Simulation summary

[GGA-PBEsol] wurtzite InAs, -3% isotropic strain within the (0001) plane: atomic volume = 27 Å³/atom; vs measured: unstrained InAs (F-43m): volume 27.79 Å³/atom (diffraction)
[LDA (VWN)] Tc (Im-3m): mean density of states in a window of roughly ±0.2 eV centred on EF = 1.437 states/eV per atom, ⟨vF⟩ = 5.712 10⁵ m/s
[GGA-PBEsol] Bi2O2Se (No. 139), -2.4% strain along the [001] axis, no transverse cell relaxation: nearest-neighbor distance averaged over all atoms = 2.491 Å, shortest bond length from Bi to its first coordination sphere = 2.306 Å, maximum distance from Bi to its first-shell neighbors = 2.306 Å
[PBE+D3(BJ)] K4AgAuBi2 (C2/m), +0.5% biaxial strain in the (100) plane: calculated minimum direct band gap = 1.244 eV
[BLYP] LiIrGa2 (No. 225), +3% isotropic strain within the (001) plane (remark: doubtful): ΔE vs. the undeformed cell = 5.170 meV/atom
[MACE-MPA-0 (machine-learned potential)] TiNbMo2N4 (Cm), at 4.5 GPa: atomic volume = 10 Å³/atom
[GGA-PBE] W5Mo2 (No. 139), +1.2% isotropic strain within the (001) plane: calculated Eg = 0.0 eV
[vdW-DF-cx] CdZnSnO4 (Pmma), +1.6% biaxial strain in the (001) plane, other dimensions held: ΔE vs. the undeformed cell = 6.473 meV/atom, ⟨σ∥⟩ (tension positive) = 4.690 GPa
[GGA-PBE] NiCuAl2 (No. 123), +3% [001] uniaxial strain (remark: doubtful): ΔE vs. the undeformed cell = 1.680 meV/atom, longitudinal stress in uniaxial tension (+) or compression (−) = 1.832 GPa
[PBEsol+D3(BJ)] Na3SbAs2Cl2 (Fmm2) (remark: doubtful: it includes the strain energy of another functional's geometry): ΔEf = -0.7 eV per atom
[MACE-MPA-0 (machine-learned potential)] MgAgP (No. 62): atomic volume = 18 Å³/atom
[WC] AgCu4NiSn2 (No. 160): mean density of states in a window of roughly ±0.2 eV centred on EF = 0.312 states/eV per atom